With r²SCAN+D3(BJ), we obtain for YLu3Cu4C4 in Amm2, orthorhombic an average volume per atom of 14.8 Å³/atom. Calculations on C2H6Cl2SSe in P2_1, monoclinic with r²SCAN+D3(BJ) yield an average volume per atom of 14.0 Å³/atom. In experiments on it, the volume is 13.97 Å³/atom (100 K, diffraction).